First-principles data

We ran MACE-MPA-0 (machine-learned potential) on Ni$_3$Pd$_2$PtSi$_3$ (No. 6) (remark: without LO-TO splitting) and found that its highest-frequency Γ mode without LO–TO splitting is 403 1/cm. When BiS$_3$ (No. 160) is calculated with PET-OMAD-S (machine-learned potential), the ΔE$_f$ is 0.1 eV/atom. We ran PBEsol on Cd$_2$SrPSb (No. 156) and found that its volume is 26 Å³/atom. When Li$_5$PS$_4$Cl$_2$ (No. 38) (+0.75% [010] uniaxial strain) is calculated with r2SCAN, the volume is 18 Å³/atom. When ZnMg$_6$O$_7$ (No. 166) (+1% (11-20) biaxial strain) is calculated with PET-OMAD-S+D3(BJ) (machine-learned potential), the E(ε) − E(0) is 2.255 meV per atom and the average in-plane normal stress (+ tensile, − compressive) is 3.918 GPa. When ZrTiN (Cmmm) (-1% uniaxial strain along [010]) is calculated with LDA, the near-Fermi-level density of states (DOS, window half-width ≈ 0.2 eV) is 0.548 states/eV per atom. We ran non-SCC DFTB (tight binding) on quartz (silicon dioxide) (No. 154) (-1.5% [1-100] uniaxial strain) and found that its volume is 12 Å³/atom. In the lab, unstrained SiO2 (P3221) shows a volume of 12.55 Å³/atom (diffraction). When dipotassium monofluorophosphate (K$_2$PO$_3$F) (No. 62) (uniaxial ε_[100] = +2.4%, ε$_⊥$ = 0) is calculated with LAK, the calculated E$_g$ is 5.0 eV. We ran CHGNet 0.3.0 (machine-learned potential) on Ba2Ti2Co2As4O (I4/mmm) (-1.2% biaxial strain in the (001) plane) and found that its volume is 20 Å³/atom. We ran PBE on Eu$_2$STe (No. 123) (+1% [001] uniaxial strain) and found that its volume is 30 Å³/atom. We ran RPBE+D3 on Cu$_2$TeSe (No. 187) (-3% (0001) biaxial strain) and found that its near-Fermi-level density of states (DOS, window half-width ≈ 0.2 eV) is 0.616 states/eV per atom, its E(ε) − E(0) is 5.109 meV per atom and its average in-plane normal stress (+ tensile, − compressive) is -1.225 GPa. When AlGaInP$_3$ (No. 156) is calculated with PET-OMAD-S (machine-learned potential), the compression modulus is 74 GPa. We ran r2SCAN on InAg$_3$ (No. 164) (-2.4% (0001) biaxial strain) (remark: without LO-TO splitting) and found that its highest-frequency Γ mode without LO–TO splitting is 160 1/cm. When MoSeTe (P3m1) is calculated with rev-vdW-DF2, the cell length a is 3.418 angstrom, the unit-cell parameter c is 27.07 angstrom, the crystallographic density D$_x$ is 7.335 g cm⁻³, the nearest-neighbor distance averaged over all atoms is 2.611 angstrom, the shortest Te nearest-neighbour distance is 2.719 angstrom and the longest Te–X distance (X = first-shell neighbor) is 2.722 angstrom. When a two-dimensional (2D) nanosheet of Ta$_3$S$_5$Te (biaxial in-plane strain ε = +1%) is calculated with PBE, the E(ε) − E(0) is 2.153 meV per atom and the mean in-plane 2D stress (positive = tensile) is 1.055 N/m. When a two-dimensional (2D) nanosheet of Si$_3$C$_5$ is calculated with PBEsol (remark: doubtful), the electron affinity (EA) is 4.4 eV.